DFT results

Crystal & Space group & System & experimental value & Method & Result \\
\hline
HfTa$_{2}$Mn$_{2}$Ga$_{6}$ & Pmmn & - & - & PBE & largest local magnetic moment (spin contribution) 2.270 Bohr magnetons \\
Sr$_{3}$MnSi$_{5}$O$_{14}$ & P321 & - & - & PBE+U & largest local magnetic moment (spin contribution) 4.630 Bohr magnetons \\
Sc5Fe2In4 & Pbam & - & - & PBE & largest local magnetic moment (spin contribution) 1.520 Bohr magnetons \\
CdMnSSe & Cm & - & - & PBEsol & largest local magnetic moment (spin contribution) 4.096 Bohr magnetons \\
LuFe$_{2}$O$_{4}$ & R$\bar{3}$m & AFM stacking of FM (10$\bar{1}$0) layers & - & optB88-vdW & largest local magnetic moment (spin contribution) 3.495 Bohr magnetons \\
NaFeAs & P4/nmm & -3% equibiaxial strain in (001), other strain components zero & NaFeAs (P4/nmm): ordered moment 0.1 μB (for Fe, roughly, in the orthorhombic phase that forms on cooling) & PBE & largest local magnetic moment (spin contribution) 1.536 Bohr magnetons; elastic strain energy 13.21 meV/atom; average in-plane stress (σ$_{xx}$ + σ$_{yy}$)/2 (tensile > 0) -4.100 GPa \\
Sr$_{4}$MnVO$_{8}$ & Cmmm & - & - & PBE+U & largest local magnetic moment (spin contribution) 3.810 Bohr magnetons \\
VSnS4 & P3m1 & -2.25% biaxial strain in the (0001) plane & - & PBE+D3(BJ) & largest local magnetic moment (spin contribution) 1.046 Bohr magnetons; elastic strain energy 11.40 meV/atom; average in-plane stress (σ$_{xx}$ + σ$_{yy}$)/2 (tensile > 0) -4.101 GPa \\